Calculated properties

Crystal, Symmetry, Case, Functional, Remark, Result, observed
coesite (SiO2), -, -, r2SCAN, -, mean atomic volume 11.5 Å3/atom, volume 12.71 Å³/atom (diffraction)
Zn3Se2Te, I-4m2, +1% uniaxial strain along [100], PBEsol, -, threshold energy for strong absorption (10 per micrometer) 2.490 eV; optical reflectance for 589 nm light 28.21 %; RI at 589 nm 3.245; 589 nm extinction coefficient 0.244; RI at 193 nm 1.805; 193 nm extinction coefficient 2.242, -
BaAg2InSe4, I-42m, -, PBEsol, without LO-TO splitting, maximum zone-center phonon frequency (no LO-TO splitting) 203 cm-1, -
Zr2PdAu3Al2, "P3m1, #156", -, PBEsol, -, formation energy -0.68 eV per atom, -